ScTi15N8 (Imm2), compare: mixture | LDA | V_LDA: 11.90 Å^3/atom | E_form calculated within the LDA: -1.592 eV per atom
Hf3TiN4 (R-3m) | r2SCAN | mass per unit volume: 11.95 g/cm^3 | decomposition energy ΔE_d (compound minus competing phases): 43 meV/atom | atomization energy per atom: 7.25 eV per atom | density of states at the Fermi energy: 0.32 per eV per atom
GaTi8N4 (I4/m), interstitial He | r2SCAN | binding energy of a single interstitial He atom: -2.97 eV | partial atomic volume of a single added He atom: 4.4 Å³ | ΔM_tot of the cell on adding one He atom: 0.00 Bohr magnetons
zinc-blende BePo (F-43m) | HSE06 | calculated direct band gap: 2.53 eV | calculated E_gap with SO coupling: 1.37 eV
chalcopyrite CuAlS2, (110) surface plane | the study of adsorption in HSE06 (starting from r2SCAN's structures) | adsorption energy E_ads of CO calculated with the HSE06 hybrid functional: -0.49 eV
YF3 (P-3c1) | r2SCAN | volume: 11.5 Å^3/atom [observed: YF3 (Pnma): volume = 11.96 Å³/atom (diffraction)]
Sc2V3O8 (C2/m) | r2SCAN | mass per unit volume: 4.14 g/cm^3 | decomposition energy ΔE_d (compound minus competing phases): 83 meV/atom | atomization energy per atom: 6.49 eV per atom | density of states at the Fermi energy: 0.28 per eV per atom
SrZnFe(PO4)2 (P-1) | HSE06 | heat of formation: -2.40 eV per atom